First-principles data

SCAN predicts that Mg4Li3Ge (space group R-3m) (on the lattice of Mg4Ag3Ge) has a density of states within about 0.2 eV of the Fermi level of 0.320 states/eV per atom.
r2SCAN gives Pb$_{2}$HgSnTeSe$_{3}$ (space group Pm, No. 6) a density of states within about 0.2 eV of the Fermi level of 0.087 states/eV per atom.
PBEsol predicts that Nb$_{4}$Ga$_{2}$BC (space group P312, No. 149) has a density of states within about 0.4 eV of the Fermi level of 0.362 states/eV per atom.
rev-vdW-DF2 predicts that Ba$_{2}$PtAl (space group R3m, No. 160) has an energy of formation of -0.61 eV per atom.
HSE06+D3 gives cadmium selenide (CdSe) (space group R$\bar{3}$m, No. 166) a volume of 27.9 Å³ per atom. Experiment gives CdSe (P63mc) a volume of 28.05 Å³/atom (diffraction).
PET-OMat-S (machine-learned potential) gives TiNb$_{2}$CoCu$_{6}$ (space group P4mm, No. 99) a lowest optical phonon at the zone centre (negative if imaginary) of 64.94 cm⁻¹.
MACE-MPA-0 (machine-learned potential) predicts that Au$_{3}$PO$_{4}$ (space group P$\bar{4}$3m, No. 215) has a lowest optical phonon at the zone centre (negative if imaginary) of -87.80 cm⁻¹.
WC gives Zr$_{5}$WZn$_{2}$ (space group I4/mmm, No. 139) (-3% isotropic strain within the (110) plane) a density of states within about 0.2 eV of the Fermi level of 1.118 states/eV per atom.
r2SCAN predicts that CrRuP (space group Pnma, No. 62) has a longest distance from Cr to its first shell of neighbours of 3.266 Å.
HSE06 predicts that tetragonal PTO (shear strain of +1.5% between the [110] and [001] directions) has a mean distance to the nearest neighbour of 1.962 Å, a shortest distance from O to its first shell of neighbours of 1.716 Å and a longest distance from O to its first shell of neighbours of 1.981 Å.
r2SCAN predicts that In$_{2}$MoO$_{6}$ (space group I$\bar{4}$2m, No. 121) has an elastic constant C33 of 246.5 GPa, an elastic constant C44 of 44.55 GPa, a Poisson's ratio (Hill average) of 0.353, a longitudinal speed of sound in a polycrystal of 6.024 km/s, a transverse speed of sound in a polycrystal of 2.870 km/s and an elastic Debye temperature of 409.4 K.
HSE06 gives BeZnSnGeP4 (space group C2) a lattice constant a of 7.638 Å, a lattice constant b of 10.94 Å, a lattice constant c of 5.401 Å, a density of 4.055 g/cm³ and a mean distance to the nearest neighbour of 2.282 Å.
PBEsol gives CsCdCoH$_{6}$ (space group P312, No. 149) (under an applied pressure of 3 GPa) a mean electron mass of 0.90 electron masses.
r2SCAN+rVV10+SOC gives Ba$_{2}$FeCu$_{3}$Ga$_{10}$ (space group Cm, No. 8) (under an applied pressure of 10 GPa) a density of states within about 0.4 eV of the Fermi level of 0.331 states/eV per atom.
rev-vdW-DF2 predicts that Hf$_{4}$SnS$_{3}$Se$_{7}$ (space group P3m1, No. 156) has a volume of 24.2 Å³ per atom.
PBEsol+SOC predicts that PbRhF$_{6}$ (space group R$\bar{3}$m, No. 166) has a density of states within about 0.2 eV of the Fermi level of 0.638 states/eV per atom, a largest spin moment on one atom of 0.600 μB and a largest orbital moment on one atom, in size of 0.358 μB.